Simulation summary

KLaTi2O6 [Amm2] | DFT-LDA (remark: doubtful) | ΔEf: -3.43 eV per atom
GeO2 [C2221], +2% biaxial strain in the (001) plane, other dimensions held | HSE06@PBE | theoretical minimum direct band gap: 5.298 eV; vs experiment: unstrained GeO2 (rutile, P42/mnm): band gap 4.68 eV
indium nitride (InN) | DFT (PBEsol) (remark: doubtful) | Hill shear modulus: 52.81 GPa | modulus of elasticity (Hill average): 140.2 GPa | elastic constant C11: 212.4 GPa | elastic constant C12: 107.8 GPa | elastic constant C13: 88.18 GPa | elastic constant C33: 222.1 GPa; vs experiment: C12 104 GPa (298 K); InN (P63mc): C11 225 GPa (film, grazing-incidence inelastic x-ray scattering), C13 108 GPa (film, grazing-incidence inelastic x-ray scattering), C33 265 GPa (film, grazing-incidence inelastic x-ray scattering)
In2GaSb3 [No. 119] | DFT (PBEsol) (remark: doubtful) | elastic constant C44: 28.99 GPa | polycrystalline Poisson's ratio ν (Hill average): 0.294 | HV (empirical estimate): 3.268 GPa | polycrystalline longitudinal sound velocity: 3.623 km s⁻¹ | polycrystalline shear wave velocity: 1.958 km s⁻¹ | Debye temperature ΘD from the average sound velocity: 203.7 K
VCuCl2F [No. 12], 3 GPa | r2SCAN meta-GGA | a-axis lattice constant: 7.919 Å | lattice parameter b: 6.690 Å | unit-cell parameter c: 6.629 Å | theoretical density: 4.029 g/cc | mean NN distance: 2.222 Å | shortest Cu–X distance (X in the first shell): 2.383 Å
iron platinum (FePt) [No. 221] | r2SCAN meta-GGA (remark: not the ground state) | average DOS within approximately ±0.2 eV of the Fermi level: 1.075 states/eV per atom | spin polarization near EF: -74.12 % | maximum atom-resolved spin moment: 3.279 μB; vs experiment: FePt (CuAuI type, P4/mmm): ordered moment 2.8 μB (for Fe, 300 K, ordered, moment parallel to c, neutron diffraction)
vanadium monohydride (VH) [No. 225], fixed NiH cell | MACE-MPA-0 (machine-learned potential) | polycrystalline longitudinal sound velocity: 8.420 km s⁻¹ | polycrystalline shear wave velocity: 3.448 km s⁻¹ | Debye temperature ΘD from the average sound velocity: 623.7 K
CuIr3Ni2 [No. 156] | DFT (PBEsol) | magnetic moment: 0.24 Bohr magnetons per atom
WC-type molybdenum mononitride, (0001) biaxial strain, ε = -3% | DFT (PBEsol) | strain along the (0001) plane normal: 1.949 %
Ag2Cu2TeO6 [No. 12], fixed Na2Cu2TeO6 cell | PBEsol+U | magnetic moment: 0.00 Bohr magnetons per atom
MgTaOs2C4 [No. 99] | DFT (PBE) | average DOS within approximately ±0.2 eV of the Fermi level: 0.300 states/eV per atom
VCoSi [No. 216], (001) biaxial strain, ε = +3% | DFT (PBEsol) | lowest Γ-point phonon frequency excluding acoustic modes (imaginary reported as negative): 272.4 cm-1
Ba2CrFeO5 [No. 9] | r2SCAN meta-GGA | maximum atom-resolved spin moment: 3.910 μB
PtPdCo2 [C2/m] | DFT-LDA | theoretical band gap: 0.00 eV
HfCd2 [No. 227] | AM05 | theoretical band gap: 0.00 eV
trigonal tellurium | r²SCAN+rVV10 | lowest Γ-point phonon frequency excluding acoustic modes (imaginary reported as negative): 88.10 cm-1
iron(II) fluoride (FeF2) [No. 136] | DFT (PBEsol) | average volume per atom: 11.8 Å³ per atom; vs experiment: volume 12.16 Å³/atom (diffraction)
Si3Ge [No. 115] | MACE-MPA-0 (machine-learned potential) (remark: without LO-TO splitting) | top zone-centre optical mode: 397 cm-1; vs experiment: Si0.75Ge0.25 (diamond-type random alloy, Fd-3m): highest zone-centre phonon 502 cm⁻¹ (film, 300 K, Raman scattering)
NbBGe2 [No. 160], 15 GPa | DFT (PBE) | average DOS within approximately ±0.2 eV of the Fermi level: 0.316 states/eV per atom | average electron speed at the Fermi level: 6.679 10⁵ m/s
In3AlN4 [No. 6], (001) biaxial strain, ε = +1.5% | PET-OMAD-S (machine-learned potential) | average volume per atom: 14.4 Å³ per atom
CsI [P63/mmc], at 1 GPa | PBE+D4 | average volume per atom: 52.7 Å³ per atom; vs experiment: CsI (Pm-3m) at ambient pressure: volume 47.62 Å³/atom (diffraction)
Rh3FeO6 [Cmmm] | PBE+U | maximum atom-resolved spin moment: 3.710 μB
ZrW2 [No. 227] | DFT (PBE) | average volume per atom: 18.6 Å³ per atom; vs experiment: volume 18.40 Å³/atom (diffraction)
Ga3Al3AsP5 [No. 1], 0.5 GPa | DFT (PBE) | harmonic mean of the directional hole effective masses: 0.261 m0